Crystal; Symmetry; Case; Functional; Result; experimental value
Cd₃Zn₂Se₂Te₃; R3m, No. 160; (0001) plane strained biaxially by +1.5%; hybrid DFT (HSE06); "lattice parameter a 4.468 Å; c 53.42 Å; density 5.441 g/cm3; average nearest-neighbor distance 2.650 Å; minimum first-shell distance around Se 2.470 Å; distance from selenium to the furthest atom in its first coordination sphere 2.706 Å"; -
NbCu; Pmmn; -; WC; "electronic DOS in a window of about ±0.2 eV centered on the Fermi energy 0.609 states/eV per atom; Fermi-surface average of vF 3.710 10⁵ m/s"; -
MgIn2TiO6; R3; -; MACE-MPA-0 (machine-learned potential); mean atomic volume 12 Å^3/atom; -
Sr₂Cd₂In₆O₁₂Te; Fmm2, No. 42; -; SevenNet-0 (machine-learned potential); Debye temperature ΘD from the average sound velocity 198.6 K; -
Ti₂N; Pmmn, No. 59; -; r²SCAN+SOC; computed Eg 0.0 eV; -
CuBiO2; C2/m; -; DFT-PBEsol; "hole effective mass (harmonic mean over directions) 1.712 m0; Hill-averaged shear modulus GH 17.18 GPa; modulus of elasticity (Hill average) 47.27 GPa; Voigt-Reuss-Hill Poisson ratio ν_VRH 0.376; aggregate compressional wave velocity VP 3.390 km s⁻¹"; -
CsKLi2ZrTe4; P2; -; DFT (r2SCAN); hole effective mass (harmonic mean over directions) 0.746 m0; -
rock salt TiC; -; under uniaxial strain of +1.5% in the [001] direction; DFT-PBEsol; "minimum optical phonon frequency ω_min at the Γ point (imaginary modes negative) 503.6 cm^-1; phonon resistivity ρph perpendicular to c at T = 300 K 12.63 uOhm cm; c-axis resistivity due to electron-phonon scattering at 300 K 13.60 uOhm cm; electron-phonon coupling parameter 0.203; mean free path of electrons at 300 K 20.73 nm"; "unstrained TiC (Fm-3m): resistivity 58.8 μΩ cm (298 K); unstrained TiC (face-centred cubic, Fm-3m): resistivity 68 μΩ cm (298 K)"
CaMg2Sb2; P-3m1; +3% biaxial strain in the (0001) plane; PET-OMat-S (machine-learned potential); "Tr(κL)/3 at 300 K 3.082 W/(m K); in-plane (⊥ c) lattice thermal conductivity at 300 K 3.194 W/(m K); κL,c(300 K) 2.859 W/(m K); lattice thermal conductivity (κxx + κyy + κzz)/3 at 300 K with one isotope per element 3.108 W/(m K)"; unstrained CaMg2Sb2 (P-3m1): thermal conductivity 4.55 W/(m K) (polycrystal, 295 K, laser flash)
Mg₃ZrAg₄; P4/mmm, No. 123; -; SOGGA; mean atomic volume 18 Å^3/atom; -
Sr₂Ru₄Ge₂AsP; Amm2, No. 38; (100) plane strained biaxially by -2%; AM05; "electronic DOS in a window of about ±0.2 eV centered on the Fermi energy 0.445 states/eV per atom; strain energy per atom 10.32 meV atom⁻¹; average in-plane stress (tensile positive) -4.672 GPa"; -
RuSi; Pnma, No. 62; -; DFT-PBEsol; ρ(300 K) 36 uOhm cm; -